Experimentally, YFeO3 (Pnma) has a Néel temperature of 643 K (orthoferrite, canted antiferromagnet, printed as Tc). We ran r²SCAN linear response, Monte Carlo on orthorhombic YFO (transition: Néel) and found that its AFM transition temperature T_N from linear-response J_ij is 632 K. We ran r²SCAN+U linear response, Monte Carlo on Cs2NiPdF6 [P4/mmm] (transition: Néel) and found that its AFM transition temperature T_N from linear-response J_ij is 467 K. We ran r²SCAN linear response, Monte Carlo on CrO [P42/mmc] (transition: Néel) and found that its AFM transition temperature T_N from linear-response J_ij is 365 K. When KCoO2 [I-42d] is calculated with r²SCAN linear response, Monte Carlo, the AFM transition temperature T_N from linear-response J_ij is 532 K. We ran r²SCAN linear response, Monte Carlo on vanadium phosphorus trisulfide [R-3] and found that its AFM transition temperature T_N from linear-response J_ij is 360 K. We ran r²SCAN linear response, Monte Carlo on Nd2CrN2S [Pmmn] and found that its AFM transition temperature T_N from linear-response J_ij is 441 K. We ran r²SCAN linear response, Monte Carlo on K2NiPdF6 [P4/mmm] (transition: Néel) and found that its AFM transition temperature T_N from linear-response J_ij is 539 K. When Ba2ReO4 [I4/mmm] is calculated with r²SCAN linear response, Monte Carlo, the AFM transition temperature T_N from linear-response J_ij is 575 K. When Li4Ni3O3F4 [I4/mmm] (transition: Néel) is calculated with r²SCAN+U linear response, Monte Carlo, the AFM transition temperature T_N from linear-response J_ij is 198 K. We ran r²SCAN linear response, Monte Carlo on Nd2CrO4 [I4/mmm] and found that its AFM transition temperature T_N from linear-response J_ij is 184 K. When CuFeS2 (I-42d) is measured, the Néel temperature is 550 °C (chalcopyrite). We ran r²SCAN linear response, Monte Carlo on chalcopyrite copper iron disulfide and found that its AFM transition temperature T_N from linear-response J_ij is 718 K. When K2NiBr2Cl2 [I4/mmm] is calculated with r²SCAN linear response, Monte Carlo, the AFM transition temperature T_N from linear-response J_ij is 219 K. When CsTi2ICl4 [C2/m] (transition: Néel) is calculated with r²SCAN linear response, Monte Carlo, the AFM transition temperature T_N from linear-response J_ij is 148 K. When CoF3 (R-3c) is measured, the Néel temperature is 460 K. When cobaltic fluoride [C2/c] (transition: Néel) is calculated with PBE+U linear response, Monte Carlo, the AFM transition temperature T_N from linear-response J_ij is 387 K. When YMn2As2 [P-3m1] (transition: Néel) is calculated with PBE linear response, Monte Carlo, the AFM transition temperature T_N from linear-response J_ij is 429 K. Experiment gives MnGeN2 (Pna21) a Néel temperature of 175 °C (approximate). When manganese germanium nitride [I-42d] (transition: Néel) is calculated with PBE+U linear response, Monte Carlo, the AFM transition temperature T_N from linear-response J_ij is 422 K. We ran r²SCAN+U linear response, Monte Carlo on CsFeO2 [I-42d] (transition: Néel) and found that its AFM transition temperature T_N from linear-response J_ij is 820 K. When vanadium(II) oxide [C2/m] (transition: Néel) is calculated with r²SCAN+U linear response, Monte Carlo, the AFM transition temperature T_N from linear-response J_ij is 802 K. When KLaCo2O5 [P4/mmm] is calculated with r²SCAN linear response, Monte Carlo, the AFM transition temperature T_N from linear-response J_ij is 777 K. When BaNi2F6 [Fm-3m] is calculated with r²SCAN linear response, Monte Carlo, the AFM transition temperature T_N from linear-response J_ij is 301 K. When Ac2NiPdO6 [R-3] (transition: Néel) is calculated with r²SCAN linear response, Monte Carlo, the AFM transition temperature T_N from linear-response J_ij is 138 K. We ran r²SCAN+U linear response, Monte Carlo on Ni4CrCl10 [Pnnm] (transition: Néel) and found that its AFM transition temperature T_N from linear-response J_ij is 144 K. When Rb3Ni2AuF9 [P4/mmm] is calculated with r²SCAN linear response, Monte Carlo, the AFM transition temperature T_N from linear-response J_ij is 222 K. We ran r²SCAN linear response, Monte Carlo on KMnGaAs2 [I-4m2] and found that its AFM transition temperature T_N from linear-response J_ij is 356 K.